First-principles data

Experimentally, unstrained YN (Fm-3m) has a smallest direct gap of 1.45 eV (powder, optical absorption edge). Within PBE0, rock-salt YN (uniaxially strained by +2% along [001], zero transverse strain) is found to have a theoretical lowest direct band-gap energy E_dir of 2.241 eV.
Within DFT (r2SCAN), FeCo4Sn5 (space group P4/mmm, tetragonal) is found to have an avg. NN distance rNN of 2.693 angstrom, a lattice constant a of 3.128 angstrom, a c lattice constant of 15.71 angstrom and an average Sn-site bond length (8 nearest neighbors) of 2.713 angstrom.
NaGeO (space group I4/mmm, tetragonal) was studied in DFT (r2SCAN), where its density of states N(E) averaged over approximately EF ± 0.2 eV equals 0.233 states/eV per atom.
Ni2Au3CuSn6 (space group P-31m) was studied in DFT (r2SCAN), where its lattice constant a equals 7.194 angstrom, its c lattice constant equals 5.319 angstrom, its mass density equals 10.34 g/cm3, its avg. NN distance rNN equals 2.644 angstrom, its min. Au–1NN distance equals 2.659 angstrom and its largest Au–ligand distance in the first coordination shell equals 2.874 angstrom.
Experiment gives C8H12 (C2/c) at ambient pressure a volume of 7.89 Å³/atom (133 K, diffraction). Within PET-MAD-S 1.6+D3(BJ) (machine-learned potential), C8H12 (space group C2/c) (at 2 GPa) is found to have a V/N of 7.0 A^3/atom.
Fe13Ge3 (space group Pm-3m, cubic) (ε_[111] = +3%, uniaxial) was studied in HSE12s, where its density of states N(E) averaged over approximately EF ± 0.4 eV equals 0.241 states/eV per atom, its spin polarisation in the vicinity of the Fermi level equals -17.01 % and its largest local magnetic moment (spin contribution) equals 3.267 μB.
CaNi3Si2 (space group P6/mmm, hexagonal) was studied in r²SCAN+rVV10, where its density of states N(E) averaged over approximately EF ± 0.2 eV equals 0.597 states/eV per atom.
wurtzstannite Cu2ZnSnS4 (at p = 12 GPa) was studied in DFT (r2SCAN), where its theoretical lowest direct band-gap energy E_dir equals 0.796 eV.
Ti6O (space group P-31m, trigonal) (ε_[0001] = +2%, uniaxial) was studied in DFT (LDA), where its density of states N(E) averaged over approximately EF ± 0.2 eV equals 0.813 states/eV per atom.
HfPd9Ga2 (space group P4/mmm, tetragonal) was studied in hybrid DFT (HSE06), where its theoretical band gap Eg equals 0.00 eV.
Sc2YAlO6 (space group R-3, rhombohedral) was studied in SevenNet-0 (machine-learned potential), where its K0 equals 144 GPa.
Within DFT (r2SCAN), RuSn2 (space group Fm-3m) is found to have a K0 of 117 GPa.
Within PET-OMAD-S+D3(BJ) (machine-learned potential), In2GaAs3 (space group P-4m2, tetragonal) is found to have a V/N of 25.5 A^3/atom.
Measurements on MoSe2 (2H, P63/mmc) find a refractive index of 4.93 (at 590 nm, Kramers-Kronig reflectivity). MoSe2 (space group P-6m2, hexagonal) was studied in DFT (LDA), where its photon energy at which the absorption coefficient reaches 10 μm⁻¹ equals 1.773 eV, its reflectance at 589 nm equals 44.81 %, its 589 nm refractive index equals 4.864, its k (589 nm) equals 0.932, its 193 nm refractive index equals 1.137 and its k (193 nm) equals 2.183.
Within rev-vdW-DF2+SOC, TiMn2S6 (space group C2/m, monoclinic) (at p = 4 GPa) is found to have a net spin moment of 0.57 μB per atom.
Within MGGAC, Mg2La3LuO8 (space group Amm2, orthorhombic) is found to have a conduction-band effective mass of 0.55 m_e.